First-principles data

In experiments on VC (Fm-3m), the volume is 9.14 Å³/atom (diffraction). r2SCAN predicts that rock-salt VC has a volume of 8.9 Å³ per atom.

band alignment in G0W0 (on r²SCAN's bands) predicts that the Al2SbAs (1 0 0) surface (P-4m2) has an ionisation energy by G0W0 of 5.87 eV and an electron affinity by G0W0 at the most stable face of 4.25 eV.

an estimate of Ce³⁺'s light (r²SCAN+U ΔSCF and a learned potential's force constants) predicts that Na3La9O3(BO3)8 (P-62m) has an estimated Stokes shift of Ce³⁺ of 0.72 eV and an estimated width of each of Ce³⁺'s two emission bands at 300 K of 354 meV.

a hybrid's calculation of manganese's light (HSE06 ΔSCF on r²SCAN+U's structure, scaled to measurement) predicts that CdGa2Cl8 (Pc) has an energy of Mn²⁺'s emission of 2.008 eV.

r²SCAN+rVV10 predicts that Y3Ge6N11 (P4bm) has a density of 5.37 g/cm³, an energy above competing phases of 38 meV/atom and a cohesive energy of 5.24 eV/atom.

r2SCAN gives Ba5In2Al3Sn (P-6m2) a volume of 34.0 Å³ per atom.

the study of doping limits (r²SCAN, against HSE06's band edges) predicts that ferroelectric LiNbO3 has a n-type doping limit below the conduction-band bottom of 0.50 eV and a p-type doping limit above the valence-band top of 2.14 eV.

r2SCAN gives stillwellite-type BaBAsO5 a net moment of 0.00 μB per atom.

r2SCAN predicts that neutral Vac(N) in Sc3TaN4 (Cmmm) has a change of the net moment by a vacancy of 0.00 μB.

r2SCAN gives Se(i) in Al3O3N (R-3m) a volume that one added Se atom takes up of 24.8 Å³ and a change of the cell's net moment with one Se atom added of 0.00 μB.

r²SCAN+rVV10 predicts that HfTi4Se10 (P-3m1) has a shear modulus of 25 GPa and a Young's modulus of 61 GPa.

r2SCAN predicts that HfMoTc (Cmcm) has a density of 12.34 g/cm³, an energy above competing phases of 4 meV/atom, a cohesive energy of 6.45 eV/atom and a states at Fermi level of 0.42 per eV per atom.

HSE06 gives GaOF (P41212) a static permittivity of 7.0.

r²SCAN+rVV10 predicts that Pb3O4 (P42/mbc) has a net moment of 0.00 μB per atom.

HSE06 gives Ca3MoO6 (P21/c) a volume of 12.8 Å³ per atom.

r2SCAN gives Cd4ZnSe5 (R3m) a binding energy of a hydrogen-like donor of 13.8 meV, an orbital radius of a hydrogen-like donor of 51.2 Å and a static permittivity that screens a point charge of 10.2.

HSE06 gives cubic Pb2MgTeO6 an energy of formation of -1.42 eV per atom.

r2SCAN gives the W2NiB2 (0 1 1) surface (Immm) (no spin) a surface energy of 3.64 J/m².

r2SCAN predicts that HfP2 (Pnma) has a shear modulus of 94 GPa and a Young's modulus of 229 GPa.

r2SCAN gives Ba2LuCuO4 (P4/mmm) a density of 6.45 g/cm³, an energy above competing phases of 1 meV/atom and a cohesive energy of 5.67 eV/atom.

LDA predicts that Hf8SbTe7Se32 (C2/m) has a shear modulus of 21 GPa and a Young's modulus of 54 GPa.

r2SCAN predicts that a dilute Ge impurity in Ti8C2N3 (C2/m) has a heat of solution of Ge on Ti's site of 2.46 eV, a heat of solution of Ge on Ti's site at saturation of 4.05 eV and a change of volume by one atom of Ge on Ti's site of 1.5 Å³.

r2SCAN gives CaGaP (Pnma) a shear modulus of 37 GPa and a Young's modulus of 91 GPa.

Slack's formula on r²SCAN+U's elastic constants gives ludwigite-type Ni2AlO2(BO3) a lattice thermal conductivity at 300 K by Slack's formula of 6.0 W/(m K).